Simulation summary

Task: estimate the r2SCAN+rVV10 result for monoclinic RuBr3 [No. 12].
Answer: average nearest-neighbor distance at the 6-coordinate Ru site 2.502 Å

Task: estimate the r2SCAN result for tetragonal Cr8VTa3 [No. 115].
Answer: calculated energy band gap 0.0 eV

Task: estimate the HSE06 result for Mg2ZrCu [I4/mmm].
Answer: formation energy per atom -0.1 eV per atom

Q: What does PBEsol give for tetragonal In4AuCuSc6 [No. 139] (-3% biaxial strain in the (001) plane)?
A: The calculated energy band gap is 0.0 eV.

Task: estimate the HSE12+SOC result for orthorhombic Zn3Hg2S2Te3 [No. 44] (+2% uniaxial strain along [100]).
Answer: calculated minimum vertical band gap 0.879 eV, strain energy 2.062 meV atom⁻¹ and axial stress under uniaxial loading (tensile positive) 1.205 GPa

Task: estimate the HSE06 result for hexagonal Sc3In [P63/mmc].
Answer: calculated energy band gap 0.0 eV

Q: What does PET-OMat-S+D3(BJ) (machine-learned potential) give for monoclinic Li3SbSe3S [No. 8]?
A: The K_0 is 31 GPa.

Q: What does GAM give for tetragonal NiPtSi [No. 131]?
A: The atomic volume is 14 Å^3/atom.

Q: What does optB86b-vdW give for tetragonal SiS2?
A: The atomic volume is 22 Å^3/atom.
Experimentally, it has a volume of 21.34 Å³/atom (diffraction).

Task: estimate the HSE06 result for rock salt HfN [No. 225] (+2.4% uniaxial strain along [111]).
Answer: calculated energy band gap 0.0 eV
In the lab, unstrained HfN (Fm-3m) shows a band gap of 0 eV (a metal, no gap).

Task: estimate the r2SCAN result for monoclinic HgCd2MgS4 [No. 6] (-1.2% uniaxial strain along [001]).
Answer: strain energy 0.532 meV atom⁻¹ and axial stress under uniaxial loading (tensile positive) -0.564 GPa

Q: What does WC give for orthorhombic Zn4S2SeTe [No. 38]?
A: The atomic volume is 22 Å^3/atom.

Q: What does r2SCAN give for hexagonal GaCr2B [No. 194]?
A: The formation energy per atom is 0.0 eV per atom.

Q: What does PBEsol give for cubic Li3N [No. 221] (+3% uniaxial strain along [001]) (remark: without LO-TO splitting)?
A: The maximum zone-center phonon frequency (no LO-TO splitting) is 690 cm-1.

Q: What does HSE06 give for rhombohedral ordered Ge0.1Si0.9 [No. 160]?
A: The formation energy per atom is 0.0 eV per atom.

Task: estimate the r2SCAN result for Zr4FePd [P4/mmm].
Answer: magnetic moment per atom 0.2 Bohr magnetons per atom